Calculations on a nanosheet of Ga3SSe2 with SCAN yield an ionization energy of 6.21 eV. Calculations on Cl6Cs2PbSn (No. 123) with HSE06@PBE yield a calculated band gap of 1.74 eV. With DFT (PBEsol), we obtain for a neutral N interstitial in Mg4InSb (R-3m) (24-atom cell) a density of states within about 0.4 eV of the Fermi level of 0.236 states/eV per atom. With MACE-MPA-0+D3(BJ) (machine-learned potential), we obtain for LiBiAlTaO6 (P4mm) a volume of 11.9 Å³ per atom. Calculations on zinc-blende aluminium phosphide with DFT (PBE) yield a mean electronic relative permittivity of 8.143, a long-wavelength refractive index (mean over directions) of 2.854 and a birefringence (extraordinary less ordinary index) of 0.000. Measurements on AlP (F-43m) find an electronic permittivity of 7.54 and a refractive index of 2.97 (at the band-gap photon energy). Calculations on the (11-20) surface of CoAg (R-3m) (6.7 Å film) with DFT (PBEsol) yield a surface energy of 1.39 J/m². With vdW-DF-cx, we obtain for an antimony-for-tellurium substitution in potassium telluride (K2Te) (No. 71) (+1% biaxial strain in the (110) plane, 1/8 doping) a net spin moment of the cell of 1.001 μB and a largest spin moment on one atom of 0.273 μB. Calculations on a nanosheet of BrCl5Ni3 (No. 8) (1 layer thick) with rev-vdW-DF2 yield a cleavage energy of 0.23 J/m². With revPBE+D3(BJ), we obtain for rock-salt indium(III) nitride(001) surface (13.9 Å thick) (remark: doubtful) a density of states within about 0.2 eV of the Fermi level of 0.047 states/eV per atom. With MACE-MPA-0 (machine-learned potential), we obtain for GeO4Si(110) surface (No. 20) (5.0 Å thick) a surface energy of 0.55 J/m². Calculations on an indium-for-silicon substitution in zinc-blende silicon carbide (substituted fraction x = 1/27) with PBE+D3 (remark: doubtful: it includes the strain energy of another functional's geometry) yield a substitution energy of 4.43 eV. Calculations on Al2Ga2O8Si (No. 12) with DFT-LDA (remark: doubtful: it includes the strain energy of another functional's geometry) yield a formation energy of -2.79 eV per atom. With PBE+D3, we obtain for a nanosheet of gallium(II) selenide (GaSe) (No. 187) (4L) a hole mass (harmonic mean over directions) of 1.742 m_e. With PBE+D3(BJ), we obtain for CsKO(110) surface (No. 216) (9.3 Å thick) an electron affinity of 1.16 eV. Calculations on tantalum(V) oxide (Ta2O5) (No. 65) with PBE0@PBE yield a calculated widest gap near the Fermi level of 4.628 eV and a calculated gap between filled and empty levels of 4.628 eV. In the lab, Ta2O5 (Amm2) shows a band gap of 4.0 eV (powder, diffuse reflectance). Calculations on the (11-20) surface of Ga2Al3P4As (R3m) (5.8 Å film) with r2SCAN+rVV10 (remark: doubtful: it includes the strain energy of another functional's geometry) yield a surface energy of 1.13 J/m². Calculations on a nanosheet of Al4NbTa3Te16 with DFT (PBE) (remark: doubtful: it includes the strain energy of another functional's geometry) yield an energy of mixing from AlNbTe4 and AlTaTe4 as such sheets of -0.259 meV/atom. Calculations on CdO2Zn(11-20) surface (No. 156) (6.8 Å thick) with SevenNet-0 (machine-learned potential) yield a surface energy of 0.59 J/m². With DFT (PBE), we obtain for GeSiTi(001) surface (No. 15) (10.8 Å thick) a work function of 3.93 eV. Calculations on NbTi3 (No. 225) with DFT (PBEsol) yield a magnetic moment of 0.00 μB per atom. With DFT (PBEsol), we obtain for AlAsGa2In3N5 (No. 156) a volume of 15.0 Å³ per atom. Calculations on the (0001) face of rhodium sesquisulfide (Rh2S3) (No. 167) (7.9 Å thick) with DFT (PBEsol) yield an ionization energy of 5.17 eV. With DFT (PBEsol), we obtain for TiNbCoRu (Imma) a mean distance from Co to its 8 nearest neighbours of 2.643 Å. With r2SCAN+rVV10, we obtain for CrO6W (No. 6) (remark: doubtful) a volume of 11.8 Å³ per atom.